DFT results

According to a learned potential, on a structure that the potential relaxed and DFT didn't, Re4B (space group R3c) has a volume by a learned potential, on a structure that it relaxed and DFT didn't of 13.49 Å³ per atom, a formation energy by a learned potential, on a structure that it relaxed and DFT didn't of 0.210 eV per atom and an energy above rivals by a learned potential, on a structure that it relaxed and DFT didn't of 360 meV per atom.
According to HSE06 with spin-orbit coupling, TlPbBO3 (space group P3) has a spin splitting at the conduction edge in HSE06 of 101 meV, a band gap with spin-orbit coupling in HSE06 of 2.60 eV, a share of the valence edge's spins on one axis in HSE06 of 50 %, a spin splitting at the valence edge in HSE06 of 13 meV, a Rashba coefficient of the valence edge in HSE06 of 0.21 eV Å and an excess of the least direct gap over the band gap with spin-orbit coupling in HSE06 of 1.28 eV.
At the r2SCAN+rVV10 level, SrThN2 (space group I4_1/amd) shows a density of 8.03 g/cm³ and a cohesive energy of 6.03 eV/atom.
According to DFT-HSE06, CaLuON (space group P4/mmm) has a computed band gap of 1.79 eV.
At the DFT-r2SCAN level, orthorhombic SiS2 (space group Ibam) shows a volume of 26.6 Å³ per atom. Measurements on SiS2 (Ibam) find a volume of 24.96 Å³/atom (diffraction).
According to DFT-HSE06, AgScS2 (space group R-3m) has a computed band gap of 2.45 eV.
At the DFT-r2SCAN level, Ta4C3 (space group R3m) shows a phonon-limited resistivity at 300 K of 61.7 μΩ cm. Experimentally, TaC0.75 (alloy, γ, Fm-3m) has a resistivity of 110.8 μΩ cm.
At the DFT-r2SCAN level, Cu2OF2 (space group Ibam) shows a density of 5.47 g/cm³, an energy above competing phases of 16 meV/atom and a cohesive energy of 3.88 eV/atom.